Computed values

K2BaSrO3 (P21/m), no spin by r2SCAN => volume 25 Å³/atom
Nb2WCoB3 (Cmcm) by r2SCAN => volume 11 Å³/atom
Cr$_{2}$PtPdFeTe$_{4}$ (P3m1, No. 156) by r2SCAN => volume 25 Å³/atom
Ir$_{25}$Mn$_{3}$ (R3, No. 146) by r2SCAN => volume 14 Å³/atom
FeNi6B3 (P63mc) by PBEsol => volume 9 Å³/atom
Cr$_{2}$Ti$_{4}$SiC$_{5}$ (P6$_{3}$/mmc, No. 194) by r2SCAN => volume 11 Å³/atom
MnSnVO6 (Pbcn) by r²SCAN+U+rVV10 => volume 11 Å³/atom
GeTeSe (P3m1, No. 156) by r²SCAN+rVV10 => volume 26 Å³/atom
Be$_{6}$P$_{3}$N (Ia$\bar{3}$, No. 206) by r2SCAN => volume 11 Å³/atom
RuSr$_{2}$O$_{5}$ (Pnma, No. 62) by r2SCAN => volume 14 Å³/atom
Hf$_{4}$La$_{3}$N$_{3}$ (P2$_{1}$/c, No. 14) by r2SCAN => volume 19 Å³/atom
calcium selenate (P$\bar{4}$3m, No. 215) by r2SCAN => volume 15 Å³/atom
lithium orthoniobate (C2/m, No. 12) by r2SCAN => volume 11 Å³/atom; vs experiment: Li3NbO4 (I23): volume 9.36 Å³/atom (diffraction)
Cu2B2O5 (P-1) by r²SCAN+U => volume 10 Å³/atom
SrScO2 (P21/m) by r2SCAN => volume 20 Å³/atom
TlGaSe2 (P41212) by r²SCAN+rVV10 => volume 28 Å³/atom; vs experiment: TlGaSe2 (I4/mcm): volume 26.01 Å³/atom (diffraction)
copper metasilicate (Pnma, No. 62) by r²SCAN+U+rVV10 => volume 10 Å³/atom; vs experiment: CuSiO3 (R-3): volume 15.50 Å³/atom (diffraction)
V$_{3}$SrNSe$_{4}$ (C2/m, No. 12) by r²SCAN+rVV10 => volume 20 Å³/atom
WAu$_{2}$SiTe$_{5}$ (P$\bar{1}$, No. 2) by r²SCAN+rVV10 => volume 28 Å³/atom
In$_{7}$Si$_{2}$ (R$\bar{3}$m, No. 166) by r2SCAN => volume 27 Å³/atom
Al$_{3}$O$_{4}$ (P2$_{1}$/c, No. 14) by r2SCAN => volume 10 Å³/atom
MgBaTe$_{3}$ (P2$_{1}$/c, No. 14) by r2SCAN => volume 38 Å³/atom
Y$_{2}$SbO$_{5}$ (P$\bar{1}$, No. 2) by r²SCAN+rVV10 => volume 14 Å³/atom
La2PtO5 (P21/c) by r2SCAN => volume 14 Å³/atom